| Crystal | Space group | Case | observed | Functional | Remark | Result |
|---|---|---|---|---|---|---|
| Cd3HgTe4 | Fmm2 | uniaxial [110] strain of +0.75% | - | HSE | - | volume 35.4 Å3/atom |
| Fe4CoNi3 | P4mm | - | - | GGA-PBEsol | doubtful | heat of formation 0.02 eV per atom |
| HfZrMoS6 | P-31c | - | - | vdW-DF-cx | doubtful: it includes the strain energy of another functional's geometry | relative energy E_rel (reference: P312 ordering) 1.093 meV/atom |
| YGaSnSi | P4/mmm | +2% biaxial strain in the (110) plane | - | HISS | - | theoretical VBM–CBM gap 0.00 eV |
| Ni4Cu5Al3 | P3m1 | - | - | HISS+SOC | - | theoretical VBM–CBM gap 0.00 eV |
| Zr4CrN5 | R-3m | uniaxial [0001] strain of +1.2% | - | r²SCAN | - | DOS near EF (about ±0.2 eV) 0.283 states/eV per atom; electron spin polarization in an energy window around EF -18.60 %; largest single-site spin moment (m_max) 2.411 μB |
| Ir2VAl | Fm-3m | - | - | PET-OMat-S (machine-learned potential) | - | wavenumber of the lowest-lying optical phonon at the Brillouin zone centre (negative if imaginary) 70.37 cm^-1 |
| CuFe4AlTe8 | P-42m | - | - | GGA-PBEsol | not the ground state | heat of formation 0.17 eV per atom |
| Mn3SiTe4 | I-42m | - | - | GGA-PBEsol | not the ground state | heat of formation 0.19 eV per atom |
| wolframite InTaO4 | - | -0.5% (001) biaxial strain | unstrained InTaO4 (P2/c): volume = 11.98 Å³/atom (diffraction) | HSE | - | volume 12.0 Å3/atom |
| Pt6GeSi2 | Fmmm | +1.6% biaxial strain in the (001) plane | - | PET-OMAD-S (machine-learned potential) | - | energy relative to the unstrained structure 8.100 meV/atom; mean biaxial stress (tension positive) 5.226 GPa |
| ZrTa2C | Cmmm | - | - | MACE-MPA-0 (machine-learned potential) | without LO-TO splitting | top zone-centre optical mode 440 cm^-1 |
| Fe2GaC | P6_3/mmc | - | - | GGA-PBEsol | not the ground state | aggregate shear-wave velocity VS 2.919 km/s; Debye temperature (elastic) 449.4 K |
| Fe7Co | Fm-3m | - | - | PBEsol+DMFT | - | theoretical VBM–CBM gap 0.00 eV |
| Fe3Pt2Co5 | P4/mmm | - | - | SevenNet-l3i5 (machine-learned potential) | - | wavenumber of the lowest-lying optical phonon at the Brillouin zone centre (negative if imaginary) 63.11 cm^-1 |
| CoNi2InSb | P3m1 | - | - | GGA-PBEsol | without LO-TO splitting | top zone-centre optical mode 299 cm^-1 |
| C2N2O6S2 | C2/c | external pressure of 6 GPa | - | HSE06+D3(BJ) | doubtful | hole eff. mass (directional harmonic avg.) 4.962 m₀ |
| Hf2ZrTiO8 | P-42m | -1% (001) biaxial strain | - | GGA-PBEsol | - | average electron effective mass 1.98 m₀ |
| CdRhTe | F-43m | - | - | PBEsol+DMFT | - | largest long-lived d-shell local moment in the paramagnetic state 0.071 μB; largest equal-time local magnetic moment of any d shell 1.063 μB; mass enhancement factor 1.105 |
| LaNiO6Cl | P312 | - | - | HISS | not the ground state | net magnetic moment μ 0.22 Bohr magnetons per atom |
| Y4CoNi3Ga8 | Cm | - | - | GGA-PBEsol | - | heat of formation -0.67 eV per atom |
| FeGa2 | Fddd | - | - | HSE | - | b 7.925 Å; c-axis length 8.384 Å; ρ 8.471 g/cm3; mean nearest-neighbor separation 2.466 Å |
| SrCuSb | P4/nmm | - | - | GGA-PBEsol | doubtful: differences from other cells or methods may come from unequal k-meshes, smearings or other settings | wavenumber of the lowest-lying optical phonon at the Brillouin zone centre (negative if imaginary) 42.87 cm^-1 |
| Co7Au | Fm-3m | - | - | WC | - | net magnetic moment μ 1.47 Bohr magnetons per atom |